Simulation summary

Crystal  Space group  Case  Method  Remark  Result  experiment
KLaIrO4  I4mm, no. 107  -  r²SCAN  -  electronic density of states near the Fermi level (within about 0.2 eV) 0.517 states/eV per atom  -
MnFe2CoB2  Cm, no. 8  -0.8% (001) biaxial strain  GGA-PBE  -  lattice constant a 7.008 angstrom; lattice parameter b 4.146 angstrom; c 5.033 angstrom; density 7.817 g/cc; nearest-neighbor distance averaged over all atoms 2.121 angstrom; smallest first-neighbour distance of boron 2.072 angstrom  -
GeSSe  -  2D sheet  HSE  -  calculated band-gap energy 0.76 eV  -
AuAg2  Fm-3m, no. 225  -  GGA-PBEsol  doubtful  electronic density of states near the Fermi level (within about 0.2 eV) 0.239 states/eV per atom  -
PtNi7Si8  Cm, no. 8  -  r²SCAN+rVV10  -  calculated band-gap energy 0.00 eV  -
In2Ga2P3As  R3m  -  GGA-PBEsol  -  average volume per atom 23.3 Å^3/atom  -
TiAl  P-6m2  +1.6% biaxial strain in the (11-20) plane  EAM (force field)  without LO-TO splitting  highest optical phonon frequency at Γ 260 1/cm  -
HfTi3  P4/mmm  +2.25% shear strain between [110] and [001]  GGA-PBE  -  lowest Γ-point phonon frequency excluding acoustic modes (imaginary reported as negative) 96.65 1/cm  -
cubic WO3  -  +1% (001) biaxial strain  PET-OMat-S (machine-learned potential)  -  average volume per atom 14.6 Å^3/atom  unstrained WO3 (P21/c): volume 13.24 Å³/atom (diffraction)
demicheleite-(Br) (BiSBr)  -  -4.5% biaxial strain in (100), no Poisson relaxation  PET-OMAD-S+D3(BJ) (machine-learned potential)  -  strain energy per atom 36.01 meV per atom; direction-averaged in-plane stress σip (positive for tension) -6.030 GPa  -
Sn5C3  P-43m, no. 215  -  GGA-PBEsol  -  formation energy from the elements 0.95 eV per atom  -
CaRu2ZrO6  R32, no. 155  -  GGA-PBEsol  -  lattice constant a 5.608 angstrom; c 11.93 angstrom; density 6.583 g/cc; nearest-neighbor distance averaged over all atoms 2.033 angstrom; smallest first-neighbour distance of calcium 2.197 angstrom; distance from calcium to the furthest atom in its first coordination sphere 2.197 angstrom  -